Crystal  Symmetry  Method  Remark  E_form [eV per atom]  measured
gamma titanium monoaluminide  -  OFR2  -  -0.4  formation enthalpy = -72.7 kJ/mol
orthorhombic holmium orthocobaltite (HoCoO3)  No. 62  PBEsol  -  -2.4  -
vysotskite (palladium(II) sulfide)  -  LDA  -  -0.5  formation enthalpy = -75 kJ/mol
zinc-blende silver(I) iodide  -  PBE  -  -0.3  formation enthalpy = -14.91 kcal/mol (zinc blende (γ))
α-diplatinum silicide  -  r2SCAN+D4  -  -0.8  formation enthalpy = -213.4 kJ/mol
Rb2In2(Te4O10)(TeO3)2  P-1  HSE06+D3  -  -1.3  -
monoclinic Cs2ZnGe3S8  No. 14  PBEsol  -  -0.7  -
cubic perovskite BZO  -  BLYP  -  -3.4  formation enthalpy = -1779.5 kJ/mol, or -3.6886 eV/atom (298 K)
TeI4  I41/amd  SCAN  -  -0.1  TeI4 (phase not stated): formation enthalpy = -42.16 kJ/mol, or -0.08739 eV/atom (298.15 K, e.m.f.)
Laves phase CsBi2  No. 227  optB88-vdW  -  -0.4  -
Bi2I4O13  P212121  vdW-DF-cx  -  -0.7  -
zincospiroffite (Zn2Te3O8)  -  r2SCAN, corrected for spin-orbit coupling  -  -1.3  formation enthalpy = -1722 kJ/mol, or -1.373 eV/atom (powder, 298.15 K, acid-solution calorimetry in 5 N HCl)
B2 ScAl  Pm-3m  r2SCAN+D3  -  -0.5  -
trigonal manganese dibromide (MnBr2)  No. 164  BEEF-vdW  -  -0.9  formation enthalpy = -92 kcal/mol, or -1.33 eV/atom (298 K, from Mn(s) and liquid Br2, evaluated from literature data)
LiClO4  Pnma  RPBE  -  -0.4  formation enthalpy = -91 kcal/mol (298 K)
orthorhombic manganese sulphate (MnSO4)  No. 63  revPBE+D3  D3 may have made this false  -1.4  formation enthalpy = -1065.3 kJ/mol (298 K)
orthorhombic sodium nitrite (NaNO2)  No. 44  vdW-DF-cx  -  -1.0  formation enthalpy = -359 kJ/mol, or -0.9302 eV/atom (orthorhombic, 298 K)
CrB-type PrNi  -  rev-vdW-DF2  -  -0.3  formation enthalpy = -56.19 kJ/mol (powder, high-temperature direct synthesis calorimetry)
layered perovskite SRO214  -  vdW-DF2  -  -2.5  -
B2 ScRh  Pm-3m  revTPSS  -  -1.0  formation enthalpy = -189 kJ/mol
α-stannous oxide  -  BEEF-vdW  -  -1.3  formation enthalpy = -286 kJ/mol (298 K)
BaPd(IO3)4  P1  HSE06+D3  -  -0.7  -
cubic Laves phase TaCo2  -  BLYP  -  -0.2  -
orthorhombic osmium sesquisilicide (Os2Si3)  No. 60  BEEF-vdW, with its ensemble's spread  -  -0.4  formation enthalpy = -49.5 kcal/mol (298 K)
C16 Zr2Ni  I4/mcm  rVV10  -  -0.3  formation enthalpy = -93.5 kJ/mol (by direct synthesis calorimetry)
La2S3  Pnma  PBE  -  -2.2  formation enthalpy = -1184.1 kJ/mol (rhomb, 298 K)
monoclinic barium pentatitanate (BaTi5O11)  No. 14  r²SCAN  -  -3.4  -
rhombohedral boron subphosphide (B6P)  No. 166  LAK  -  -0.3  formation enthalpy = -129.7 kJ/mol (298 K, from white phosphorus; uncertainty up to 25 kcal/mol; assumed Debye temperature used, vapour equilibrium)
C15 NbCo2  -  MACE-MPA-0 (a learned potential that was trained on PBE), at its own relaxed structure and not DFT's  -  -0.2  formation enthalpy = -13.7 kcal/mol (298 K)
Al2W3O12  Pbcn  vdW-DF-cx  -  -2.4  -
GdNi  Cmcm  PBE  -  -0.4  formation enthalpy = -60 kJ/mol, or -0.31 eV per atom (by direct synthesis calorimetry)
Cu2NiSn  Fm-3m  r2SCAN0  -  0.1  Cu2NiSn (alloy, Fm-3m): formation enthalpy = -56.39 kJ/mol (298 K, tin solution drop calorimetry)